DFT results

compound; symmetry; system; theory; remark; result; observed
Ti3C2N; P-3m1; in the Zr3C2N lattice; r²SCAN-L; -; DOS near E_F (about ±0.2 eV) 0.321 states/eV per atom; -
LuNbO4; Cmcm; -; r²SCAN; -; "lowest optical phonon frequency at Γ (imaginary shown as negative) 87.87 cm^-1; ⟨ε_∞⟩ 3.550; long-wavelength index of refraction (isotropic average) 1.884"; -
ordered Mg0.6Zn0.4; P-3m1; -; PET-MAD-S 1.6 (machine-learned potential); -; "Hill-averaged shear modulus G_H 28.93 GPa; E_VRH 72.79 GPa; elastic tensor component C11 86.82 GPa; elastic tensor component C12 42.61 GPa; elastic tensor component C13 18.72 GPa; elastic tensor component C33 117.5 GPa"; -
BaS2; Immm; ε_biax = +2.4% in the (010) plane; DD-PBE0; -; calculated smallest direct gap 2.913 eV; -
Sc5Pd; C2/m; -; r²SCAN; -; average of the 8 shortest interatomic distances from the Pd site 2.836 Å; -
ordered In0.8Ga0.2As0.2Sb0.8; Imm2; -; r²SCAN; -; cell volume per atom 32.5 A^3/atom; -
Ti2PbO2; I4/mmm; -; r²SCAN; -; cell volume per atom 14.8 A^3/atom; -
MgSnO2; I4mm; ε_biax = +1% in the (100) plane; HSE06+D3; -; lowest optical phonon frequency at Γ (imaginary shown as negative) 219.7 cm^-1; -
LaCoPoO6; P312; ε_biax = +4.5% in the (0001) plane; PET-MAD-S 1.6 (machine-learned potential); -; "strain energy 42.94 meV atom⁻¹; average in-plane normal stress (+ tensile, − compressive) 10.63 GPa"; -
Sr2CuZnO4; P4/mmm; -; r²SCAN+D4; -; DOS near E_F (about ±0.2 eV) 0.084 states/eV per atom; -
CaAl2Ge2; P-3m1; -; GGA-PBEsol; -; lowest optical phonon frequency at Γ (imaginary shown as negative) 89.66 cm^-1; -
BeHgZn2S4; R3m; -; GGA-PBEsol; -; θ_D^el 304.4 K; -
Sr2BaCd; P4mm; -; HSE; -; cell volume per atom 47.8 A^3/atom; -
OsPt2; P-3m1; -; r²SCAN; -; cell volume per atom 14.8 A^3/atom; -
CaLa2VO6; R-3; -; HSE; -; cell volume per atom 13.2 A^3/atom; -
Mg2SiO4; P-3m1; +3.6% uniaxial strain parallel to [11-20]; r²SCAN; -; cell volume per atom 10.6 A^3/atom; unstrained Mg2SiO4 (Pnma): volume 10.31 Å³/atom (77 K, diffraction)
Sc2GaN3; Pmmm; in the Sc2InN3 lattice; HSE; -; "mean NN distance 2.249 Å; average of the 6 shortest interatomic distances from the Ga site 2.260 Å"; -
PbHg2MgTe3S; P1; -; PET-MAD-S 1.6 (machine-learned potential); -; formation energy per atom -0.47 eV atom⁻¹; -
Ta3MoW4; P4/mmm; -; vdW-DF3-opt1; -; cell volume per atom 16.3 A^3/atom; -
SrZrPd2; P4/mmm; -1.5% biaxial strain in the (001) plane; HSE; -; cell volume per atom 21.7 A^3/atom; -
HfTi2Te6; P-31m; -; PBEsol+DMFT; -; "largest screened d-shell local moment in the paramagnetic phase 0.124 μB; largest instantaneous d-shell magnetic moment 1.532 μB; mass enhancement m*/m 1.129"; -
Mn4Al3Si; P4/mmm; ε_biax = +2.25% in the (001) plane, all other strains zero; PBEsol+DMFT; -; "largest screened d-shell local moment in the paramagnetic phase 2.240 μB; largest instantaneous d-shell magnetic moment 2.745 μB"; -
Cs3KAg4O4; P1; -; SevenNet-l3i5 (machine-learned potential); without LO-TO splitting; highest phonon wavenumber at q = 0 (without LO–TO splitting) 479 cm^-1; -
SrN3F; P2_1/m; -; PET-MAD-S 1.6+D3(BJ) (machine-learned potential); -; bulk modulus 36 GPa; -